First-principles data

| Compound | Space group | Case | expt. | Method | Remark | Result |
|---|---|---|---|---|---|---|
| (11-20) CdMnTe2 surface | No. 164 | 6.1 Å thick | - | GGA-PBEsol | - | mean density of states in a window of roughly ±0.2 eV centred on E_F 0.466 states/eV per atom; spin polarization ratio near the Fermi energy 4.10 %; largest local magnetic moment (spin contribution) 4.120 μB |
| (100) CoCu2 surface | No. 139 | 3.7 Å thick | - | r2SCAN meta-GGA | - | mean density of states in a window of roughly ±0.2 eV centred on E_F 0.439 states/eV per atom; spin polarization ratio near the Fermi energy -33.12 %; largest local magnetic moment (spin contribution) 1.987 μB |
| Ru4RhCoAl6 | No. 99 | gallium substituting for aluminum (next to 6 Al, 2 Co, 2 Rh and 4 Ru), dopant: Ga, 16.7% | - | GGA-PBEsol | - | lattice constant a 4.189 Å; lattice parameter c 8.880 Å; avg. dopant–NN distance (14 neighbors) 2.729 Å; ΔV_atom/V_atom 0.287 % |
| (10-10) hcp Hf surface | - | 8.2 Å thick | Hf (P63/mmc): work function 3.53 eV (thermionic) | GGA-PBEsol | - | E_vac − E_F 3.9 eV |
| (11-20) BeGeAs2 surface | No. 160 | 7.6 Å thick | - | PW91 | - | ionization energy 5.0 eV |
| Fe2Pt3PdNi2 | No. 65 | cobalt substituting for iron, dopant: Co, 25% | - | GGA-PBE | - | lattice constant a 7.319 Å; lattice parameter b 7.709 Å; lattice parameter c 3.870 Å; avg. dopant–NN distance (12 neighbors) 2.680 Å; ΔV_atom/V_atom -0.545 % |
| AlAg3 | Pm-3m | - | - | GGA-PBEsol | - | intraband plasma frequency ω_p (isotropic average) 8.421 eV; ρ × λ (directional average) 8.634 10⁻¹⁶ Ω m² |
| MoN | No. 194 | neutral vacant molybdenum site (site 2 of 2), -1% biaxial strain in the (0001) plane, 32-atom supercell | - | GGA-PBE | - | mean density of states in a window of roughly ±0.4 eV centred on E_F 0.405 states/eV per atom |
| Ta2VC3 | No. 139 | neutral vacant carbon site (next to 5 Ta and 1 V), 30 atoms per supercell, pure elements as reference | - | rev-vdW-DF2 | doubtful: it includes the strain energy of another functional's geometry | defect formation energy 0.9 eV |
| δ-GaSe | - | nanosheet, 4 monolayers | GaSe (P63mc): band gap 2.3 eV (film, 3 layers, 77 K, scanning tunnelling spectroscopy) | DFT-LDA | - | theoretical band-gap energy 0.9 eV |
| CoPtNi | No. 44 | - | - | GGA-PBE | - | magnetic moment 0.9 μB per atom |
| CdCl2-type CoCl2 | No. 166 | nanosheet, 2 monolayers | - | MS2 | - | CBM depth below vacuum 5.2 eV |
| Mg3H4O5 | P-3m1 | neutral Mg vacancy (site 2 of 2), 48-atom cell | - | HSE06 hybrid DFT | - | theoretical largest energy gap near the Fermi level 4.622 eV; theoretical energy gap between occupied and unoccupied states 0.000 eV; total spin magnetic moment of the cell 2 μB; largest local magnetic moment (spin contribution) 0.301 μB |
| CoNiGe2 | Pmc21 | (010) surface, 11.7 Å film | - | DFT-LDA | doubtful: it includes the strain energy of another functional's geometry | surface energy σ 2.2 J m⁻² |
| ordered Hf0.5Zr0.5SiO4 | No. 119 | - | - | HSE06@PBE | - | theoretical band-gap energy 6.8 eV |
| ordered W0.5Mo0.5S1.5Te0.5 | No. 156 | neutral antisite molybdenum on the tungsten sublattice, 24 atoms per supercell, pure elements as reference | - | DFT-LDA | doubtful: it includes the strain energy of another functional's geometry | defect formation energy -0.4 eV |